formula	symmetry	system	theory	volume [Å3/atom]	observed
Fe2Pt	I4/mmm	-	r2SCAN meta-GGA	13.4	-
CoTe7S7O29(SO3)	P1	-	r2SCAN meta-GGA	15.0	-
ZrNb2Te6	P-31m	NSP calculation	r2SCAN+D4	28.4	-
CdSbO3	R3	-	r2SCAN+rVV10	13.3	-
Sr3Bi2Se6	R-3m	-	r2SCAN+rVV10	29.8	-
ordered HgTe0.25Se0.75	Pmm2	-	r2SCAN+rVV10	30.4	-
MgCd4O5	I4/m	-	r2SCAN meta-GGA	12.4	-
CaScAs	I4/mmm	-	r2SCAN meta-GGA	23.8	-
post-perovskite magnesium metagermanate	Cmcm	-	r2SCAN meta-GGA	9.1	MgGeO3 (C2/c): volume = 10.88 Å³/atom (293 K, diffraction)
magnesium hexafluorostannate	Fm-3m	-	r2SCAN0	15.0	-
Hf2Ta3B6	Cmmm	-	r2SCAN meta-GGA	11.2	-
TaRh	P4/mmm	-	DFT (PBEsol)	15.4	-
NaBa3O	P63/mmc	-	r2SCAN meta-GGA	41.8	-
1T-nickel ditelluride	P-3m1	-	r2SCAN+rVV10	22.6	volume = 22.94 Å³/atom (diffraction)
Zr2P3S	P4mm	-	r2SCAN meta-GGA	17.0	-
Zr4O5N2	Cm	-	r2SCAN+rVV10	12.1	-
Sr4TmO(BO3)3	Cm	-	r2SCAN+rVV10	13.7	-
K2LiGaAs2	Ibam	-	r2SCAN+rVV10	24.5	K2LiGaAs2 (Cmce): volume = 24.63 Å³/atom (diffraction)
slaked lime-II	-	-	r2SCAN meta-GGA	9.5	Ca(OH)2 (P-3m1): volume = 10.97 Å³/atom (298 K, diffraction)
BaAl2Si2	I4/mmm	-	r2SCAN meta-GGA	23.0	BaAl2Si2 (Pnma): volume = 23.12 Å³/atom (10 K, diffraction)
AlSiCN	P3m1	-	r2SCAN meta-GGA	10.4	-
InOF	Fddd	-	r2SCAN meta-GGA	12.6	volume = 12.48 Å³/atom (diffraction)
indium(I) sulfide	R-3m	-	r2SCAN+rVV10	24.6	-
zircon-type scandium arsenate	I41/amd	-	r2SCAN+rVV10	11.4	-
LaHBrF	R-3m	-	HSE06 hybrid DFT	20.8	-
Sr15Ni16NbO48	P1	-	r2SCAN+U	12.1	-
FePd2Au	P4/mmm	-	r2SCAN meta-GGA	15.1	-
Tb3InS	Pnma	-	r2SCAN+rVV10	26.0	-
ScPd6Si4	P-6m2	-	r2SCAN meta-GGA	14.9	-
MgSc2O4	Fd-3m	NSP calculation	r2SCAN+U+rVV10	11.9	-
SrHgHf7O16	R3	-	PBE0	12.4	-
hexacelsian (barium aluminosilicate)	P-3	-	r2SCAN+rVV10	14.5	BaAl2Si2O8 (P21/c): volume = 14.35 Å³/atom (diffraction)